{"compound": "In6AlP7", "space_group": "I-4m2, No. 119", "method": "PBEsol", "atomic volume [A^3/atom]": 24.6}
{"compound": "NbMn", "space_group": "Pm-3m, No. 221", "method": "r2SCAN", "atomic volume [A^3/atom]": 14.2}
{"compound": "Ga2BiSbS8", "space_group": "Cmmm, No. 65", "method": "PBEsol", "atomic volume [A^3/atom]": 22.0}
{"compound": "AlGaTe3", "space_group": "Cc, No. 9", "method": "SevenNet-0 (machine-learned potential)", "atomic volume [A^3/atom]": 33.0}
{"compound": "InAl2N3", "space_group": "P3m1", "system": "-3% uniaxial strain along [0001]", "method": "r2SCAN", "atomic volume [A^3/atom]": 11.9}
{"compound": "TaIrAl", "space_group": "Imma", "method": "r2SCAN", "atomic volume [A^3/atom]": 15.3}
{"compound": "GaAlIn3BAs6", "space_group": "Cm, No. 8", "method": "GAM", "atomic volume [A^3/atom]": 25.4}
{"compound": "zircon-type LuPO4", "space_group": "I41/amd", "system": "+1.5% uniaxial strain along [001]", "method": "PET-OMat-S (machine-learned potential)", "atomic volume [A^3/atom]": 11.6, "observed": "unstrained LuPO4 (I41/amd): volume = 11.45 Å³/atom (diffraction)"}
{"compound": "MnRhCoSi", "space_group": "F-43m", "method": "HSE06", "atomic volume [A^3/atom]": 12.4}
{"compound": "Rb2LuAgCl6", "space_group": "Fm-3m, No. 225", "method": "SCAN0", "atomic volume [A^3/atom]": 28.9}
{"compound": "Cu4HfTe4", "space_group": "I-42m", "method": "r2SCAN", "atomic volume [A^3/atom]": 24.7}
{"compound": "PtCuZn4", "space_group": "C2/m, No. 12", "method": "r2SCAN", "atomic volume [A^3/atom]": 13.6}
{"compound": "MoFe2ScN", "space_group": "P4/mmm, No. 123", "method": "mBEEF", "remark": "not the ground state", "atomic volume [A^3/atom]": 12.7}
{"compound": "PtNiCuAl3", "space_group": "P3m1, No. 156", "system": "[1-100] axis strained uniaxially by +1.2%", "method": "PBEsol", "atomic volume [A^3/atom]": 13.0}
{"compound": "Zr3SeS5", "space_group": "R3", "system": "-0.5% biaxial strain in the (0001) plane", "method": "PET-OMAD-S+D3(BJ) (machine-learned potential)", "atomic volume [A^3/atom]": 20.7}
{"compound": "Ba2ScZrO6", "space_group": "Fm-3m", "method": "OFR2", "atomic volume [A^3/atom]": 14.6}
{"compound": "spinel CdAl2O4", "method": "mBEEF", "atomic volume [A^3/atom]": 10.5}
{"compound": "Co2GaGe", "space_group": "Fm-3m, No. 225", "system": "+4.5% (001) biaxial strain", "method": "TM", "atomic volume [A^3/atom]": 12.2}
{"compound": "Mg6La4CdAg", "space_group": "Fmm2, No. 42", "method": "SevenNet-l3i5 (machine-learned potential)", "atomic volume [A^3/atom]": 27.9}
{"compound": "ScAl3N4", "space_group": "Pm", "method": "vdW-DF2", "atomic volume [A^3/atom]": 11.9}
{"compound": "CuGeSbTe", "space_group": "R3m, No. 160", "method": "HISS", "atomic volume [A^3/atom]": 26.9}
{"compound": "RuSn2", "space_group": "I4/mcm, No. 140", "system": "+1% (110) biaxial strain", "method": "r2SCAN", "atomic volume [A^3/atom]": 19.8, "observed": "unstrained RuSn2 (I4/mcm): volume = 19.37 Å³/atom (diffraction)"}
{"compound": "ordered W0.25Mo0.75", "space_group": "Immm, No. 71", "method": "EAM (force field)", "atomic volume [A^3/atom]": 15.8}
{"compound": "RbMgBi", "space_group": "P4/nmm, No. 129", "system": "-2.25% (110) biaxial strain", "method": "LDA", "atomic volume [A^3/atom]": 32.2}